Computed values

r2SCAN run on FeMg3Si2O8 (Pmc21), +2% biaxial strain in the (001) plane finished: volume = 10.7 Å³/atom
r2SCAN run on cadmium ferrite (CdFe2O4) (I41/amd) finished: volume = 11.8 Å³/atom
vdW-DF run on Pt3ZrSe8 (P2/m), -0.8% biaxial strain in the (001) plane (remark: doubtful: it relaxed to a cell whose proportions differ from the given one's by over 8%) finished: volume = 25.9 Å³/atom
PBE+U run on Fe3MnCo2O8 (R-3m) finished: volume = 11.1 Å³/atom
r2SCAN run on InGa2P2Sb (P3m1) finished: volume = 24.8 Å³/atom
r2SCAN run on Ag5FBr4 (I4/mmm), at 1.5 GPa finished: volume = 23.0 Å³/atom
PBEsol run on Hg3Pb2SeTe4 (Imm2) finished: volume = 34.9 Å³/atom
rev-vdW-DF2 run on rock-salt lutetium nitride finished: volume = 13.2 Å³/atom; vs experimental value: volume 13.53 Å³/atom (diffraction)
r²SCAN+rVV10 run on Ni2CoSi6 (P-3m1) finished: volume = 12.6 Å³/atom
SCAN run on B2 cesium bromide, at 3 GPa finished: volume = 35.0 Å³/atom
BLYP run on wurtzite aluminum phosphide (P63mc), -1% uniaxial strain along [1-100] finished: volume = 22.0 Å³/atom
LDA run on Zn3BeO4 (Cm) finished: volume = 10.1 Å³/atom
PBEsol run on CoTa2 (I4/mcm) finished: volume = 15.0 Å³/atom; vs experimental value: volume 15.49 Å³/atom (diffraction)
PBEsol run on SnGeSi3 (R3m), +1% biaxial strain in the (0001) plane finished: volume = 23.5 Å³/atom
PET-OMAD-S (machine-learned potential) run on niobium (Nb), +0.75% biaxial strain in the (001) plane finished: volume = 17.6 Å³/atom; vs experimental value: unstrained Nb (Im-3m): volume 18.07 Å³/atom (diffraction)
SevenNet-l3i5 (machine-learned potential) run on RuZrPb2O6 (Pmm2) finished: volume = 14.2 Å³/atom